{"compound": "D03 trimanganese silicide", "system": "ε_[001] = -3.6%, uniaxial", "method": "PET-OMat-S (machine-learned potential)", "remark": "without LO-TO splitting", "highest optical phonon frequency at Γ [cm⁻¹]": 367}
{"compound": "germanium ditelluride (GeTe2)", "space_group": "P-3m1, no. 164", "system": "fixed PtTe2 cell", "method": "HISS", "remark": "without LO-TO splitting", "highest optical phonon frequency at Γ [cm⁻¹]": 191}
{"compound": "NaBiHf2O6", "space_group": "R3", "system": "+1% uniaxial strain along [11-20]", "method": "GGA-PBEsol", "remark": "without LO-TO splitting", "highest optical phonon frequency at Γ [cm⁻¹]": 780}
{"compound": "AcAgOTe", "space_group": "P4/nmm, no. 129", "method": "CAM-B3LYP", "remark": "without LO-TO splitting", "highest optical phonon frequency at Γ [cm⁻¹]": 408}
{"compound": "Hf3Ru2Ni", "space_group": "P4/mmm, no. 123", "method": "SevenNet-l3i5 (machine-learned potential)", "remark": "without LO-TO splitting", "highest optical phonon frequency at Γ [cm⁻¹]": 180}
{"compound": "Zr2GaP", "space_group": "Cmcm, no. 63", "method": "HSE", "remark": "without LO-TO splitting", "highest optical phonon frequency at Γ [cm⁻¹]": 410}
{"compound": "Y2Sc3In2N7", "space_group": "R3m, no. 160", "system": "-4.5% (0001) biaxial strain", "method": "GGA-PBEsol", "remark": "without LO-TO splitting", "highest optical phonon frequency at Γ [cm⁻¹]": 655}
{"compound": "CdTl4P4S", "space_group": "R3m", "system": "on the lattice of CdIn4P4S", "method": "GGA-PBEsol", "remark": "without LO-TO splitting", "highest optical phonon frequency at Γ [cm⁻¹]": 328}
{"compound": "P2Se", "space_group": "P2_1/m, no. 11", "method": "rev-vdW-DF2", "remark": "without LO-TO splitting", "highest optical phonon frequency at Γ [cm⁻¹]": 442}
{"compound": "GePb2C2Sn", "space_group": "P3m1", "method": "GGA-PBEsol", "remark": "without LO-TO splitting", "highest optical phonon frequency at Γ [cm⁻¹]": 571}
{"compound": "In2ZrF6", "space_group": "C2/m, no. 12", "system": "ε_[100] = +1%, uniaxial", "method": "r²SCAN", "remark": "without LO-TO splitting", "highest optical phonon frequency at Γ [cm⁻¹]": 578}
{"compound": "YNiC2", "space_group": "Amm2", "method": "HSE", "remark": "without LO-TO splitting", "highest optical phonon frequency at Γ [cm⁻¹]": 1403}
{"compound": "MnCo5Ni2", "space_group": "I4/mmm", "method": "MACE-MPA-0 (machine-learned potential)", "remark": "without LO-TO splitting", "highest optical phonon frequency at Γ [cm⁻¹]": 257}
{"compound": "HfTi4S10", "space_group": "C2/m", "system": "+1.6% biaxial strain in the (001) plane, other dimensions held", "method": "r²SCAN+rVV10", "remark": "without LO-TO splitting", "highest optical phonon frequency at Γ [cm⁻¹]": 365}
{"compound": "CdSiN2", "space_group": "I-42d, no. 122", "system": "4 GPa", "method": "GGA-PBEsol", "remark": "without LO-TO splitting", "highest optical phonon frequency at Γ [cm⁻¹]": 917}
{"compound": "RbCdTlCl6", "space_group": "P312, no. 149", "method": "PET-MAD-S 1.6 (machine-learned potential)", "remark": "without LO-TO splitting", "highest optical phonon frequency at Γ [cm⁻¹]": 236}
{"compound": "YNi4Sn", "space_group": "Cmmm, no. 65", "method": "HSE", "remark": "without LO-TO splitting", "highest optical phonon frequency at Γ [cm⁻¹]": 310}
{"compound": "Ru3Si", "space_group": "Fm-3m, no. 225", "method": "GGA-PBEsol", "remark": "without LO-TO splitting", "highest optical phonon frequency at Γ [cm⁻¹]": 246}
{"compound": "lead dioxide (PbO2)", "space_group": "C2/m, no. 12", "system": "ε_[010] = +1%, uniaxial", "method": "GGA-PBEsol", "remark": "without LO-TO splitting", "highest optical phonon frequency at Γ [cm⁻¹]": 607, "measured": "unstrained PbO2 (P42/mnm): highest zone-centre phonon 653 cm⁻¹ (Raman)"}
{"compound": "Au2HgSiTe4", "space_group": "I-42m", "method": "GGA-PBEsol", "remark": "without LO-TO splitting", "highest optical phonon frequency at Γ [cm⁻¹]": 322}
{"compound": "CaZr2TeO8", "space_group": "Cmmm, no. 65", "system": "+3% equibiaxial strain in (001), other strain components zero", "method": "SevenNet-l3i5+D3(BJ) (machine-learned potential)", "remark": "without LO-TO splitting", "highest optical phonon frequency at Γ [cm⁻¹]": 707}
{"compound": "ordered Cd0.6Hg0.4Te", "space_group": "Imm2, no. 44", "method": "Stillinger-Weber (force field)", "remark": "without LO-TO splitting", "highest optical phonon frequency at Γ [cm⁻¹]": 200}
{"compound": "BAl3Sb4", "space_group": "R3m, no. 160", "system": "0.5 GPa", "method": "MACE-MPA-0 (machine-learned potential)", "remark": "without LO-TO splitting", "highest optical phonon frequency at Γ [cm⁻¹]": 456}
{"compound": "SnHfSi2O8", "space_group": "Cmmm, no. 65", "method": "r²SCAN", "remark": "without LO-TO splitting", "highest optical phonon frequency at Γ [cm⁻¹]": 872}